DFT results

IrSi (P63/mmc) by optB88-vdW → mean atomic volume 15.5 Å^3/atom; vs measured: IrSi (Pnma): volume 13.99 Å³/atom (diffraction)
PbCdSe2 (P3m1) by PBEsol → mean atomic volume 32.6 Å^3/atom
C4H6Cl10Ge4 (P-1), -0.5% uniaxial strain along [010] by rVV10 → mean atomic volume 18.9 Å^3/atom
anti-CdI2-type dititanium oxide, -3% uniaxial strain along [1-100] by GFN1-xTB (tight binding) → mean atomic volume 12.4 Å^3/atom
trigonal Cd3Se5TeZn3 (P3m1) by SCAN → mean atomic volume 26.3 Å^3/atom
Ni3PdAu4Bi8 (P-3m1) by PBEsol → mean atomic volume 22.4 Å^3/atom
tetragonal Co3Ir4 (I4/mmm) by MACE-MPA-0 (machine-learned potential) → mean atomic volume 13.1 Å^3/atom
Ti3TaMn4 (Fmmm) by PBEsol → mean atomic volume 13.0 Å^3/atom
orthorhombic AlIn7Sb8 (Amm2), -2% uniaxial strain along [010] by r2SCAN → mean atomic volume 34.1 Å^3/atom
orthorhombic NO2ScTi (Imma) by HSE06 → mean atomic volume 10.6 Å^3/atom
orthorhombic Li2MgS4Si (Aem2) by r2SCAN → mean atomic volume 20.4 Å^3/atom
tetragonal H8Si (I-4m2), at 0.5 GPa by rev-vdW-DF2 → mean atomic volume 10.5 Å^3/atom